compound, space group, case, functional, remark, result, lab value
ZnHgSTe, "Cm, monoclinic", -, PET-MAD-S 1.6 (machine-learned potential), -, volume 27.0 Å³/atom, -
(101̄0) RuScGe surface, "P6̄2m, hexagonal", 11.9 Å film, DFT-LDA, -, WF 4.16 eV, -
(100) FeNi surface, "C2/m, monoclinic", 12.2 Å film, GGA-PBEsol, -, E_surf 2.33 J/m², -
1T'-molybdenum(IV) telluride, -, "2D sheet, 1 layer", r2SCAN+D3(BJ), -, WF 4.66 eV, "MoTe2 (1T' (monoclinic), P21/m): work function 4.5 eV (film, UPS)"
K3AuO, Pm-3m, -, GGA-PBE, -, GH 14.35 GPa; Young's modulus E in the Hill approximation 35.76 GPa; C11 46.40 GPa; C12 11.99 GPa; C44 12.71 GPa, -
cesium magnesium trichloride, "P6₃/mmc, hexagonal", -, PET-OMat-S (machine-learned potential), -, enthalpy of formation -2.14 eV atom⁻¹, -
GaInSe₂, "P3m1, trigonal", "2D sheet, 4 layers", PBEsol+D3, -, EA 4.85 eV, -
boron nitride, "P6̄m2, hexagonal", "2D sheet, 2 layers", GLLB-SC, -, conduction-band effective mass 0.55 m_0, -
full-Heusler FeCo₂Si, -, "Ni_Fe defect, 1 in 8", GGA-PBEsol, -, cell parameter a 5.540 angstrom; average distance from the dopant site to its 8 nearest neighbors 2.448 angstrom; atomic volume change ΔΩ/Ω0 -0.449 %, -
(001) AlCu₅ surface, "P2/m, monoclinic", 19.0 Å film, GGA-PBEsol, doubtful: it includes the strain energy of another functional's geometry, E_surf 1.98 J/m², -
arsenic(III) selenide, "C2/m, monoclinic", "2D sheet, 1 layer", revTPSS, -, EA 4.37 eV, -
Zn₃Mg₂S₄Se, "Cm, monoclinic", -, GGA-PBEsol, -, cell parameter a 6.774 angstrom; unit-cell parameter b 3.911 angstrom; c-axis length 16.14 angstrom, -
AuAlV2O7, C2, "Mo substituting for V, 1 in 6", revPBE, -, net magnetic moment of the simulation cell (spin only) 1 μ_B; maximum site-projected spin moment 0.259 μ_B, -
(010) B₃SbAs₂ surface, "Imm2, orthorhombic", 20.9 Å film, HSEsol, -, EA 4.57 eV, -
Al₂LiNaO₄, "C2/m, monoclinic", "neutral V_O defect (6-fold site), 32-atom cell", GGA-PBEsol, -, average outward relaxation of the first-neighbor shell around the defect 0.014 angstrom; largest displacement of a host atom 0.105 angstrom, -
antimony(III) phosphate, "P2₁/m, monoclinic", -, PBE+D3(BJ), -, volume 13.5 Å³/atom, -
(112̄0) AlGaAsSb surface, "R3m, rhombohedral", 6.3 Å film, r²SCAN, doubtful: it includes the strain energy of another functional's geometry, E_surf 0.70 J/m², -
austenite (elemental iron), -, -, SCAN, -, density of states within about 0.4 eV of the Fermi energy 0.860 states/eV per atom; electron spin polarization in an energy window around EF -68.54 %; maximum site-projected spin moment 2.628 μ_B, "ordered moment 0.7 μB (fcc, for Fe, metastable fcc phase)"
SnZrS₄, "P2/m, monoclinic", "2D sheet, 1 layer", r2SCAN+rVV10, doubtful: it includes the strain energy of another functional's geometry, enthalpy of formation -1.09 eV atom⁻¹, -
Nb₃Ga₃N₈, "P6̄, hexagonal", "In_Ga defect, 1 in 6", GGA-PBE, "doubtful: the k-points may have missed a band edge, or a crossing of bands", computed maximum bandgap in the neighbourhood of the Fermi energy 0.663 eV, -
NiPdGeSi, Pm, -, GGA-PBE, doubtful: it includes the strain energy of another functional's geometry, enthalpy of mixing ΔH_mix from the Pmc21 end members Ni₂GeSi and Pd₂GeSi 40.21 meV/atom, -
Pb₂TeSe, "P4/mmm, tetragonal", -, revPBE, doubtful: it includes the strain energy of another functional's geometry, enthalpy of mixing ΔH_mix from the Fm3̄m end members PbSe and PbTe 33.73 meV/atom, -
(001) Ru₂GeSi surface, "P2₁, monoclinic", 14.5 Å film, GGA-PBE, -, WF 4.52 eV, -
W₄S₅Se₃, "P1, triclinic", "neutral V_W defect (site 1 of 4), 24-atom cell, from the pure elements", SevenNet-0+D3(BJ) (machine-learned potential), -, formation energy E_f 3.61 eV, -